According to PBE+D3, the β-Si3N4(0001) surface (4.4 Å thick layer) has an EA of 4.62 eV. When Si3N4 (amorphous) is measured, the electron affinity is 2.1 eV.
According to PBEsol+U, Ba1 O6 Pb1 Ti2 in Amm2, orthorhombic (remark: doubtful) has a calculated band gap E_g of 2.18 eV.
According to PET-OMat-S (machine-learned potential), a sheet of BAs in P63/mmc (1 layer) (remark: doubtful: it includes the strain energy of another functional's geometry) has a ΔE_f of 0.37 eV/atom.
At the PBE level, Ag substituting for Hg (site 3 of 3) in MgCdHg3S5 in Imm2 (16.7% Ag) (remark: doubtful) shows a total spin moment m_s of the cell of 0.001 μB and a largest single-site spin moment (m_max) of 0.000 μB.
According to r²SCAN, the D019 WIr3(0001) surface (11.0 Å thick layer) has a work function Φ of 5.44 eV.
According to PBEsol, GeSi2C2Sn in P3m1 has an average DOS within approximately ±0.4 eV of the Fermi level of 0.118 states/eV per atom.
At the PBEsol level, Ba2 O6 Sn1 Zr1 in P4/mmm, tetragonal shows a cell parameter a of 5.857 Å, a length of lattice vector c of 4.172 Å, a mass per unit volume of 6.735 g/cm³, a mean NN distance of 2.242 Å and an average distance between Ba and its 12 nearest neighbours of 2.936 Å.
According to r²SCAN, ordered InP0.25As0.75 in Pm, monoclinic has a ΔE_f of -0.37 eV/atom.
At the LDA level, Na3 O9 Sb1 Ta2 in P-3m1, trigonal (remark: doubtful: the cell and its end members may not have kept one structure) shows a mixing energy relative to NaTaO3 and NaSbO3 in the Pm-3m structure of -30.29 meV/atom.
At the LDA level, a neutral H interstitial in AuGa2 in Fm-3m (24-atom cell) shows an average DOS within approximately ±0.4 eV of the Fermi level of 0.274 states/eV per atom.
At the PBEsol level, the Se1 Ti1(10-10) surface in P63/mmc, hexagonal (5.8 Å thick layer) shows a work function Φ of 3.91 eV.
According to PBE+D4, the Cu1 Se1(110) surface in F-43m, cubic (9.6 Å thick layer) has an average DOS within approximately ±0.2 eV of the Fermi level of 0.806 states/eV per atom.
At the r²SCAN+rVV10 level, the Ca4 O1 P2(100) surface in I4/mmm, tetragonal (9.0 Å thick layer) shows an E_surf of 1.04 J/m^2.
At the r²SCAN level, Bi2 O6 Sr1 in P-31m, trigonal shows a cell parameter a of 5.571 Å, a length of lattice vector c of 5.366 Å, a mass per unit volume of 6.925 g/cm³, a mean NN distance of 2.163 Å and a separation of the closest pair of atoms of 2.113 Å. Experiment gives Bi2 O6 Sr1 (P-31m) a = 5.541, c = 5.34 Å (diffraction).
According to r²SCAN, the Au1 Ca3(010) surface in Pnma, orthorhombic (4.9 Å thick layer) has a mean NN distance of 2.973 Å, a film thickness t from the outermost nuclear positions of 3.542 Å and a separation of the closest pair of atoms of 2.946 Å.
At the LAK level, the (11-20) surface of layered LiCoO2 in R-3m (7.0 Å film) shows an IP of 4.77 eV.